First-principles data

We ran hybrid DFT (HSE06) on chromium pentafluoride (Pbcm) (remark: doubtful: it includes the strain energy of another functional's geometry) and found that its formation enthalpy is -2.10 eV per atom. In experiments on it, the formation enthalpy is -1244 kJ/mol, or -2.149 eV per atom (give or take 0.021, at 298 K, from gas-phase and heterogeneous equilibria).